Computed values

| formula | space group | system | method | remark | result | measured |
|---|---|---|---|---|---|---|
| AlTi2VO8 | I-4, no. 82 | - | PBE | - | ρ_calc 4.326 g/cm3; average nearest-neighbor distance 1.818 Å; a-axis lattice constant 4.732 Å; c-axis length 10.34 Å; mean distance between the titanium site and the 8 closest atoms 2.128 Å | - |
| Al2B2N3As | P3m1, no. 156 | - | PBEsol | - | E_form -0.72 eV/atom | - |
| hexagonal LiO | P63/mmc, no. 194 | - | HSE06@PBE | - | calculated E_g 4.42 eV | optical gap = 3.0 eV (powder, 295 K, UV/Vis diffuse reflectance) |
| Bi2S3 | Pnma, no. 62 | under uniaxial strain of -1% in the [010] direction | PET-MAD-S 1.6+D3(BJ) (machine-learned potential) | - | strain energy 0.549 meV atom⁻¹; σ_uniaxial (tensile > 0) -0.707 GPa | - |
| V7MnO12 | R-3 | - | r2SCAN | - | net spin moment 0.90 μB per atom | - |
| beta-tin-type InSb | I-4m2, no. 119 | - | PBE+D3(BJ) | - | volume per atom 27.0 Å3/atom | InSb (F-43m): volume = 34.12 Å³/atom (diffraction) |
| zinc-blende SiGe | F-43m, no. 216 | under uniaxial strain of -2% in the [111] direction | GFN1-xTB (tight binding) | - | volume per atom 22.9 Å3/atom | - |
| TiVGe2Si2 | C2, no. 5 | keeping the TiTaGe2Si2 lattice | PBEsol | - | calculated E_g 0.00 eV | - |
| InCu3O2 | Pmma, no. 51 | P = 16 GPa | PBE | - | volume per atom 12.3 Å3/atom | - |
| Ni4AuCuSn2 | Amm2, no. 38 | under uniaxial strain of +1% in the [100] direction | SCAN | - | near-Fermi-level density of states (DOS, window half-width ≈ 0.2 eV) 0.561 states/eV per atom | - |
| alpha-Sn | Fd-3m, no. 227 | - | AM05 | - | near-Fermi-level density of states (DOS, window half-width ≈ 0.2 eV) 0.052 states/eV per atom; Hill-averaged shear modulus G_H 22.84 GPa; VRH-averaged elastic modulus E 57.66 GPa; elastic stiffness constant C11 62.40 GPa; elastic stiffness constant C12 29.47 GPa; elastic stiffness constant C44 28.43 GPa | C11 = 70 GPa (inelastic neutron scattering data), C12 = 29.3 GPa (inelastic neutron scattering), C44 = 36.2 GPa (semiconducting form); Sn (I41/amd): shear modulus = 18.4 GPa (cast), Young's modulus = 45 GPa (293 K) |
| ScY2AlO6 | R3 | - | PBEsol | doubtful | average electron effective mass 1.71 m_0 | - |
| PtNi4Si10 | R-3m | - | PBEsol | - | E_form -0.44 eV/atom | - |
| NaSr2SiI | P4mm, no. 99 | - | PET-MAD-S 1.6 (machine-learned potential) | - | volume per atom 42.1 Å3/atom | - |
| Ag5PdSn2 | Pmm2, no. 25 | - | PBE | - | volume per atom 18.8 Å3/atom | - |
| TaWS3Se | P3m1 | - | PBE+D3(BJ) | - | volume per atom 18.7 Å3/atom | - |
| Al3P2As | Imm2, no. 44 | - | r²SCAN+D3(BJ)-ATM | - | volume per atom 21.1 Å3/atom | - |
| Ti4V3MoN4 | Pmm2, no. 25 | -1.5% biaxial strain parallel to (010) | PBEsol | - | calculated E_g 0.00 eV | - |
| Ti3SnS8 | P-4m2, no. 115 | - | PBE | - | E_form -0.75 eV/atom | - |
| Ta4CN | P-3, no. 147 | - | PBE+rVV10L | - | near-Fermi-level density of states (DOS, window half-width ≈ 0.4 eV) 0.326 states/eV per atom | - |
| SrLi2Si2 | I4/mmm, no. 139 | - | r2SCAN | - | E_form -0.36 eV/atom | - |
| TiCoCu2 | P4mm, no. 99 | +1.5% biaxial strain parallel to (001) | PBE | - | DOS at the Fermi level 0.506 states/eV per atom; Fermi-surface average of v_F 3.286 10⁵ m/s; strain energy 3.792 meV atom⁻¹ | - |
| tetragonal SrWO4 | - | - | PBE | doubtful: it includes the strain energy of another functional's geometry | E_form -2.65 eV/atom | formation enthalpy = -1639 kJ/mol, or -2.832 eV/atom (298 K, Barin's thermochemical tables) |
| Ru3Ir5 | Amm2 | - | LAK | - | calculated E_g 0.00 eV | - |